Computed values

Compound  Space group  System  Method  Remark  Result  observed
calcite CaCO3  -  -  LDA  doubtful: it includes the strain energy of another functional's geometry  formation energy -2.56 eV atom⁻¹  formation enthalpy -1206.9 kJ/mol (calcite)
cadmium manganese telluride (CdMnTe2)  P3m1  (11-20) slab, 9.0 Å slab  PBEsol  not the ground state  ⟨dNN⟩ 2.689 angstrom; film thickness t from the outermost nuclear positions 7.303 angstrom; shortest nearest-neighbor distance 2.641 angstrom  -
Ge5Si2C  P3m1  (11-20) surface, 3.8 Å film  PBE  -  IP 4.64 eV  -
VPBr  P3m1  2D slab, layer count 2  PBE+D3(BJ)  -  cleavage energy Ecl 0.61 J/m2  -
TiTaSi4  F222  -  SevenNet-l3i5 (machine-learned potential)  -  formation energy -0.53 eV atom⁻¹  -
tungsten titanium oxide (WTiO4)  Pmma  (100) slab, 7.9 Å slab  PBEsol  -  work function 4.52 eV  -
K3NaTeSO8  P3m1  -  PBE+D3(BJ)  doubtful  hole effective mass (harmonic mean over directions) 5.377 m₀  -
InGa4AlN6  Cm  (010) surface, 14.7 Å film  LDA  -  IP 6.25 eV  -
wurtzite BAs  -  -  GW (G0W0 from PBE)  -  calculated bandgap energy 1.69 eV  BAs (zincblende, F-43m): band gap 1.82 eV
hexagonal GaTe  P63/mmc  -  LDA  -  cell volume per atom 29.3 A^3/atom  GaTe (C2/m): volume 29.94 Å³/atom (diffraction)
Na5ClBr4  I4/mmm  (100) surface, 8.4 Å film  PBE  -  calculated bandgap energy 3.63 eV  -
titanium cobalt nickel silicide (TiCoNi2Si2)  Pmc21  -  PET-OMat-S (machine-learned potential)  -  formation energy -0.58 eV atom⁻¹  -
CdZn2S3  I-4m2  (100) surface, 3.9 Å film  PBE  -  ⟨dNN⟩ 2.308 angstrom; film thickness t from the outermost nuclear positions 2.366 angstrom; shortest nearest-neighbor distance 2.265 angstrom  -
indium antimonide (InSb)  Cmcm  neutral Va_Sb defect (next to 6 In), Sb-rich case, periodic cell with 24 atoms  r2SCAN  doubtful: it includes the strain energy of another functional's geometry  formation enthalpy 0.98 eV  -
ordered In0.75Ga0.25Se0.75S0.25  P3m1  Si_Ga defect, substituted fraction x = 1/4  rVV10  -  substitutional energy 1.52 eV  -
InGaNAs  P3m1  -  PBEsol  doubtful: it includes the strain energy of another functional's geometry  formation energy 0.10 eV atom⁻¹  -
BiSbTe3  -  neutral Bi_Sb defect in a sheet, 20-atom simulation cell  PBEsol  -  CBM depth below vacuum 4.34 eV  -
WMoGe2  P-3m1  -  PBEsol  -  cell volume per atom 15.5 A^3/atom  -
intermetallic Ag3Pd(111) surface  Pm-3m  9.4 Å slab  PBE  -  surface formation energy 0.86 J/m2  -
titanium silicide (TiSi)  Cmmm  neutral Si_Ti defect, 32-atom simulation cell  LDA  -  DOS within ~0.4 eV of EF 0.633 states/eV per atom  -
WMoS4  Pmmn  sheet, 1 layer  PBE+D3(BJ)  doubtful  average electron effective mass 0.44 m₀  -
zinc indium aluminum oxide (ZnInAlO4)  Imma  -  r2SCAN  -  ρ 5.816 g/cm3; ⟨dNN⟩ 1.970 angstrom; unit cell dimension a 5.903 angstrom; unit-cell parameter b 6.120 angstrom; c 8.571 angstrom; average nearest-neighbor distance around In (CN = 6) 2.137 angstrom  -
vanadium oxide (VO2)  -  (100) surface slab, slab thickness of about 11 Å  r2SCAN  -  net magnetization 0.33 Bohr magnetons per atom  -
orthorhombic SrZrO3(100) surface  Pnma  8.7 Å slab  TPSS  -  IP 5.79 eV  -
tungsten sulfide (WS2)  -  Br_S defect in a sheet, substituted fraction x = 1/24  PBE  doubtful  work function 4.02 eV  -
MnBiS2Cl  C2/m  neutral Bi_Mn defect (next to 4 Cl and 2 S), 30-atom simulation cell  HSE06  doubtful: the moment doesn't fit the electron count, so bands are partly filled on this k-mesh  calculated largest gap near EF 1.097 eV; calculated energy separation between the highest filled and lowest empty states 0.000 eV; total spin magnetic moment of the cell 25.5 μB; largest on-site spin moment 4.526 μB  -
AuAg  P-6m2  (11-20) surface, 7.2 Å film  PBEsol  -  surface formation energy 1.20 J/m2  -
sodium lanthanum oxide (NaLaO2)  -  (110) surface slab, roughly 8 Å in thickness, outermost La sites occupied by Sm  PBE  -  CBM depth below vacuum 2.88 eV  -
ordered Si0.5Sn0.5(100) surface  Imm2  hydrogen-terminated film, 8.4 Å thick  HSE06  -  IP 4.90 eV  -
zinc blende AlN  -  -  r2SCAN  -  largest normal-mode wavenumber at the simulation cell's Brillouin-zone center 727.7 cm-1  -
NaLiCO3  C2/m  -  PBEsol  -  cell volume per atom 10.8 A^3/atom  NaLiCO3 (P1): volume 10.78 Å³/atom (295 K, diffraction)
hafnium tantalum carbide (HfTaC2)  R-3m  N_C defect, x_N = 12.5%  LDA  -  unit cell dimension a 3.167 angstrom; c 15.57 angstrom; average nearest-neighbor distance at the 6-coordinate dopant site 2.257 angstrom; lattice volume change on a per-atom basis -0.687 %  -